DFT results

Crystal	Symmetry	System	Method	Remark	Result	measured
W2AgCuAl8	P312	neutral Al vacancy (next to 1 Ag, 8 Al, 1 Cu and 2 W), 36-atom cell	r2SCAN+SOC	-	DOS within ~0.4 eV of E$_{F}$ 0.485 states/eV per atom	-
Mg$_{2}$Pt$_{4}$AlSi$_{3}$	P$\bar{4}$m2, tetragonal	-	rev-vdW-DF2	-	DOS within ~0.4 eV of E$_{F}$ 0.405 states/eV per atom	-
LaRhSi$_{2}$	P2$_{1}$/m, monoclinic	-	rev-vdW-DF2	-	DOS within ~0.4 eV of E$_{F}$ 0.562 states/eV per atom	-
ScIn$_{2}$S$_{4}$	Imma, orthorhombic	Al substitutional on In (4-fold site), 1 in every 8 substituted	AM05	-	DOS within ~0.4 eV of E$_{F}$ 0.327 states/eV per atom	-
ZrMoS$_{4}$	P$\bar{3}$m1, trigonal	neutral S interstitial, 48 atoms/cell	r2SCAN meta-GGA	doubtful: the cells may differ in a second way, such as a distortion that only some of them made, so their differences needn't come from the stated change	DOS within ~0.4 eV of E$_{F}$ 0.270 states/eV per atom	-
MgNi$_{2}$O$_{4}$	C2/m, monoclinic	Ge substitutional on Ni (site 1 of 3), 1 in every 8 substituted	DFT (PBEsol)	doubtful: the average over energy may be far from the value at the Fermi level itself, and can even change the other way	DOS within ~0.4 eV of E$_{F}$ 0.376 states/eV per atom	-
Ti$_{2}$TaMoCo$_{12}$	Fmm2, orthorhombic	-	optPBE-vdW	-	DOS within ~0.4 eV of E$_{F}$ 1.181 states/eV per atom; spin polarization around the Fermi energy -39.95 %; maximum site-projected spin moment 1.147 μB	-
Fe$_{3}$Ge	Pm$\bar{3}$m, cubic	Zn substitutional on Ge, 25% Zn-doped	LAK	-	DOS within ~0.4 eV of E$_{F}$ 0.433 states/eV per atom; spin polarization around the Fermi energy -27.95 %; net spin magnetic moment per cell 30.85 μB; maximum site-projected spin moment 2.731 μB	-
alpha-Co$_{2}$Si	-	-	rev-vdW-DF2	-	DOS within ~0.4 eV of E$_{F}$ 0.982 states/eV per atom; spin polarization around the Fermi energy -3.00 %; maximum site-projected spin moment 0.270 μB	-
Zr$_{4}$PdAg	P4/mmm, tetragonal	-	DFT (PBEsol)	-	DOS within ~0.4 eV of E$_{F}$ 0.642 states/eV per atom	-
L12 Pt3Ag	Pm-3m	Pb substituting for Ag, 12.5% Pb	TASK	-	DOS within ~0.4 eV of E$_{F}$ 0.784 states/eV per atom	-
Co2FeAl	Fm-3m	-	rev-vdW-DF2	-	DOS within ~0.4 eV of E$_{F}$ 0.504 states/eV per atom; spin polarization around the Fermi energy -16.53 %; maximum site-projected spin moment 2.678 μB	CoFe0.5Al0.5 (Pm-3m): ordered moment 2.68 μB (film, 10 nm, for Fe, 300 K, XMCD sum rules)